AlB2-type VB2 by MACE-MPA-0 (machine-learned potential) (remark: without LO-TO splitting) → highest zone-center phonon 891 cm-1
TaAs (P-6m2) by optB88-vdW (remark: without LO-TO splitting) → highest zone-center phonon 241 cm-1 [experiment: TaAs (I41md): highest zone-centre phonon 261 cm⁻¹ (at room temperature, by polarised Raman scattering, on a single crystal)]
CuInSe2 (P-4m2), +1% biaxial strain in the (001) plane by PBEsol+D3 (remark: without LO-TO splitting) → highest zone-center phonon 223 cm-1 [experiment: unstrained CuInSe2 (I-42d): highest zone-centre phonon 212 cm⁻¹ (unpolarised far-infrared reflectivity)]
Ba2PbSnF8 (P4mm) by SevenNet-l3i5+D3(BJ) (machine-learned potential) (remark: without LO-TO splitting) → highest zone-center phonon 433 cm-1
Ge2SSe (R-3m) by PET-OMat-S (machine-learned potential) (remark: without LO-TO splitting) → highest zone-center phonon 178 cm-1
CaMgTi2O6 (Imm2) by SevenNet-0 (machine-learned potential) (remark: without LO-TO splitting) → highest zone-center phonon 770 cm-1
Ga5P2Bi3 (Imm2) by PET-OMAD-S (machine-learned potential) (remark: without LO-TO splitting) → highest zone-center phonon 328 cm-1
tetragonal perovskite PbTiO3, uniaxial strain ε = -0.8% along [110] by GGA-PBEsol (remark: without LO-TO splitting) → highest zone-center phonon 671 cm-1 [experiment: unstrained PbTiO3 (tetragonal, P4mm): highest zone-centre phonon 794 cm⁻¹ (single crystal, A1(LO3) mode, Raman)]
MgZn3O4 (P3m1), uniaxial strain ε = +1.5% along [0001] by GGA-PBEsol (remark: without LO-TO splitting) → highest zone-center phonon 586 cm-1
cubic BaZrO3 by GGA-PBEsol (remark: without LO-TO splitting) → highest zone-center phonon 500 cm-1 [experiment: highest zone-centre phonon 520 cm⁻¹ (cubic perovskite, ceramic, IR spectroscopy)]
MgSiNSb (P3m1), uniaxial strain ε = -1% along [0001] by RPBE (remark: without LO-TO splitting) → highest zone-center phonon 840 cm-1
zincblende GaSb by DFT-LDA (remark: without LO-TO splitting) → highest zone-center phonon 226 cm-1 [experiment: highest zone-centre phonon 225.6 cm⁻¹ (zinc blende, Raman scattering)]